Calculated properties

compound & symmetry & case & theory & result & experiment \\
\hline
Zr2TiN3 & P-3m1 & - & r2SCAN, from the Fermi surface & mean plasma frequency 6.91 eV & - \\
LaRhPt2 & No. 166 & - & r²SCAN & shear modulus 55 GPa; Young's modulus 149 GPa & - \\
Rb3Tl3Bi2 & No. 63 & - & r2SCAN+rVV10 & shear modulus 7 GPa; Young's modulus 19 GPa & - \\
Ba4Al2Te2S5 & No. 127 & - & r²SCAN & density 4.52 g/cm³; energy above competing phases 43 meV/atom; cohesive energy 4.59 eV/atom & - \\
Rb2BaTa2O7 & No. 139 & (001) surface plane & LDA & ionization potential 4.2 eV & - \\
LiRuGe4 & No. 140 & - & r²SCAN & shear modulus 74 GPa; Young's modulus 176 GPa & - \\
Y2CuTe & No. 63 & (010) surface plane & the study of adsorption in HSE06 (starting from r2SCAN's structures) & adsorption energy of CO by HSE06 -0.58 eV & - \\
Sr3Si2O7 & I4/mmm & no spin & r²SCAN & energy of formation -3.0 eV per atom & - \\
Fe5SiB2 & No. 140 & - & r²SCAN & largest atomic moment 2.57 μB; magnetisation 1.66 T; size of the spin polarisation at Fermi level 38 %; lead of parallel spins over the best other order 32 meV per magnetic atom & saturation moment per atom 1.133 μB (tetragonal Cr5B3 type, ceramic, 5 K, SQUID magnetometry) \\
MgZr3N & No. 63 & - & r²SCAN & energy of formation -0.8 eV per atom & - \\
CaFe2As2 & I4/mmm & - & r²SCAN & shear modulus 24 GPa; Young's modulus 63 GPa & - \\
SrRhBi2 & Immm & - & r2SCAN+rVV10 & net moment 0.0 μB per atom & - \\